DFT results

| Formula | Space group | System | experiment | Method | Remark | Result |
|---|---|---|---|---|---|---|
| Zn<sub>5</sub>Ru<sub>2</sub>Ce | Immm | - | - | r2SCAN meta-GGA | - | magnetic moment 0.00 μ_B/atom |
| FeMoO(PO4) | C2/c | - | - | r2SCAN meta-GGA | - | E<sub>f</sub> -1.95 eV/atom |
| FeCl3 | C2/c | - | FeCl3 (R-3): volume = 23.04 Å³/atom (diffraction) | r²SCAN+rVV10 | - | volume 24.8 Å³/atom |
| BaCuB2O5 | C2 | - | - | HSE06 hybrid DFT | - | calculated minimum direct band gap 4.27 eV |
| Ni3I2O12 | P-3 | - | - | r2SCAN meta-GGA | - | mass density 5.23 g/cm3; E<sub>hull</sub> (compound itself excluded from the hull) 78 meV/atom; energy of cohesion 3.49 eV/atom |
| WBe2 | P6/mmm | - | WBe2 (P63/mmc): density = 10.744 g/cm³ (X-ray density) | DFT (PBE) | - | mass density 10.89 g/cm3; E<sub>hull</sub> (compound itself excluded from the hull) 182 meV/atom; energy of cohesion 5.40 eV/atom; DOS at E<sub>F</sub> 0.22 per eV per atom |
| iron thiogermanate | I-42m | - | - | r2SCAN meta-GGA | - | volume 22.8 Å³/atom |
| FeTaTiB<sub>2</sub> | Cmmm | - | - | r2SCAN meta-GGA | - | maximum local magnetic moment 1.58 μB; μ_0M_s 0.00 T; magnitude of the spin polarisation of the Fermi-level density of states 0.0 %; energy change from FM to the most stable non-FM ordering -45.2 meV per magnetic atom |
| Bi<sub>3</sub>Pd<sub>3</sub>Y<sub>2</sub>Lu | I-4m2 | - | - | r²SCAN+rVV10 | - | E<sub>f</sub> -1.02 eV/atom |
| Fe(OH)<sub>3</sub>·H<sub>2</sub>O | Pc | - | - | r²SCAN+U+rVV10 | - | volume 6.9 Å³/atom |
| CrNaBr<sub>3</sub> | P2<sub>1</sub>/c | - | - | r²SCAN+rVV10 | - | magnetic moment 0.80 μ_B/atom |
| SnCoGd | Pnma | - | - | DFT (PBE) | - | volume 20.5 Å³/atom |
| YCBr | C2/m | - | - | r²SCAN+rVV10 | - | magnetic moment 0.00 μ_B/atom |
| NbHSe<sub>2</sub> | P6<sub>3</sub>/mmc | - | - | vdW-DF-cx | - | volume 16.7 Å³/atom |
| SnYP<sub>2</sub> | P4/nmm | - | - | r2SCAN meta-GGA | - | magnetic moment 0.00 μ_B/atom |
| Zn<sub>3</sub>Be<sub>4</sub>Cu<sub>7</sub> | P4/mmm | - | - | r2SCAN meta-GGA | - | magnetic moment 0.00 μ_B/atom |
| Bi<sub>3</sub>Zn<sub>2</sub>Na<sub>3</sub> | Cmcm | - | - | DFT-LDA | - | E<sub>f</sub> -0.21 eV/atom |
| Sn<sub>3</sub>TlAuK<sub>4</sub> | P1 | - | - | HSE06 hybrid DFT | - | calculated minimum direct band gap 0.65 eV |
| KGaC<sub>2</sub>O<sub>6</sub> | R-3 | - | - | r2SCAN meta-GGA | - | magnetic moment 0.00 μ_B/atom |
| CuAsF<sub>7</sub> | Imma | - | - | the filling of voids (a learned potential's choice of filling) | - | lithium uptake in atoms per formula unit 0.5 |
| NiAgF<sub>4</sub> | C2/m | - | - | r²SCAN+U | - | E<sub>f</sub> -1.78 eV/atom |
| CuLuRaSe<sub>3</sub> | C2/m | - | - | r2SCAN meta-GGA | - | volume 27.9 Å³/atom |
| TlI-type silver monochloride | - | - | AgCl (Fm-3m): band gap = 3.2 eV (indirect) | DFT (PBE) | - | calculated VBM–CBM gap 0.42 eV |
| gadolinium sesquioxide | Pnma | - | Gd2O3 (Ia-3): volume = 15.70 Å³/atom (diffraction) | r2SCAN meta-GGA | - | volume 13.5 Å³/atom |
| CrTmO<sub>4</sub> | I4<sub>1</sub>/amd | - | - | DFT (PBE) | 4f moments left out | magnetic moment 0.17 μ_B/atom |
| cubic LaTiO3 | Pm-3m | no spin | LaTiO3 (Pm-3m): volume = 12.05 Å³/atom (diffraction) | DFT (PBE) | - | volume 12.4 Å³/atom |
| CoNiF<sub>5</sub> | Cc | - | - | r²SCAN+U | - | maximum local magnetic moment 3.05 μB; μ_0M_s 0.00 T; energy change from FM to the most stable non-FM ordering -65 meV per magnetic atom |
| Mn<sub>4</sub>MgBaAs<sub>4</sub> | I4mm | - | - | r2SCAN meta-GGA | - | E<sub>f</sub> -0.73 eV/atom |
| FeNa<sub>2</sub>S<sub>2</sub> | Ibam | - | - | HSE06 hybrid DFT | - | calculated minimum direct band gap 2.32 eV |
| SrBr2 | Pnma | - | - | r2SCAN meta-GGA | - | magnetic moment 0.00 μ_B/atom |
| NaGaTe2 | I4/mcm | - | - | r²SCANh | - | calculated VBM–CBM gap 1.05 eV |
| Ga<sub>4</sub>MnW | P6<sub>4</sub>22 | - | - | r2SCAN meta-GGA | - | E<sub>f</sub> 0.02 eV/atom |